Task: estimate the HSE06 result for SrTiO3 in #148.
Answer: computed least direct gap 5.42 eV and computed band gap with spin-orbit coupling 5.40 eV
As measured, SrTiO3 (cubic perovskite, Pm-3m) has a smallest direct gap of 3.75 eV (Γ-Γ). As measured, SrTiO3 (perovskite, Pm-3m) has a band gap of 3.25 eV (indirect).

Q: What does HSE06 give for Ba2CrUO6 in Fm-3m?
A: The computed least direct gap is 3.84 eV.

Task: estimate the r2SCAN result for ZrPO4 in #8.
Answer: computed least direct gap 3.87 eV

Task: estimate the HSE06 result for C6H14N4S2 in #2.
Answer: computed least direct gap 5.60 eV and computed band gap with spin-orbit coupling 5.56 eV

Q: What does r2SCAN+U give for MgInVO4 in #76?
A: The computed least direct gap is 1.63 eV.

Task: estimate the r2SCAN+rVV10 result for SbOF in #11.
Answer: computed least direct gap 3.69 eV and computed band gap with spin-orbit coupling 3.59 eV

Q: What does r2SCAN+rVV10 give for RbMgRhCl6 in #149?
A: The computed least direct gap is 2.32 eV.

Q: What does HSE06 give for TlBiPa2O8 in #82?
A: The computed least direct gap is 3.47 eV, the computed band gap with spin-orbit coupling is 2.46 eV and the computed least direct gap with spin-orbit coupling is 3.28 eV.

Q: What does HSE06 give for C6H4Cl2CuN2S in P21/m?
A: The computed least direct gap is 2.71 eV.

Q: What does HSE06 give for YBiO3 in #161?
A: The computed least direct gap is 4.53 eV, the computed band gap with spin-orbit coupling is 3.85 eV and the computed least direct gap with spin-orbit coupling is 3.99 eV.
Experiment gives YBiO3 (defective fluorite-type cubic, Fm-3m) a smallest direct gap of 3.6 eV (film, spectroscopic ellipsometry and optical transmission).

Q: What does r2SCAN give for CsH2PO3 in #14?
A: The computed least direct gap is 6.89 eV.

Task: estimate the HSE06 result for Fr2PtH6 in #225.
Answer: computed least direct gap 4.87 eV, computed band gap with spin-orbit coupling 4.82 eV and computed least direct gap with spin-orbit coupling 4.82 eV

Q: What does HSE06 give for K3Pb2NbS6 in C2/m?
A: The computed least direct gap is 1.36 eV, the computed band gap with spin-orbit coupling is 1.26 eV and the computed least direct gap with spin-orbit coupling is 1.26 eV.

Q: What does HSE06 give for IrBiAs in #14?
A: The computed least direct gap is 0.60 eV, the computed band gap with spin-orbit coupling is 0.34 eV and the computed least direct gap with spin-orbit coupling is 0.47 eV.

Task: estimate the HSE06 result for C14H9O10S2Yb in #2.
Answer: computed least direct gap 3.38 eV

Q: What does HSE06 give for Ra2MgUO6 in #225?
A: The computed least direct gap is 3.87 eV, the computed band gap with spin-orbit coupling is 3.51 eV and the computed least direct gap with spin-orbit coupling is 3.51 eV.

Q: What does r2SCAN+U give for BiFeSc2O6 in #146?
A: The computed least direct gap is 2.19 eV and the computed band gap with spin-orbit coupling is 2.03 eV.

Task: estimate the HSE06 result for Ra2SrN2 in #164.
Answer: computed least direct gap 0.44 eV and computed band gap with spin-orbit coupling 0.00 eV

Task: estimate the HSE06 result for Ga3VO7 in #160.
Answer: computed least direct gap 5.01 eV and computed band gap with spin-orbit coupling 4.99 eV

Task: estimate the HSE06 result for BaAgB9O15 in #161.
Answer: computed least direct gap 5.82 eV, computed band gap with spin-orbit coupling 5.72 eV and computed least direct gap with spin-orbit coupling 5.72 eV

Task: estimate the HSE06 result for Mg2InNbN4 in #31.
Answer: computed least direct gap 3.82 eV and computed band gap with spin-orbit coupling 3.70 eV

Q: What does HSE06 give for CsNa2Cu3P2 in #166?
A: The computed least direct gap is 1.13 eV and the computed band gap with spin-orbit coupling is 1.12 eV.

Q: What does HSE06 give for EuSnBr4 in #166?
A: The computed least direct gap is 1.69 eV.

Q: What does HSE06 give for MgRuO4 in #13?
A: The computed least direct gap is 1.46 eV.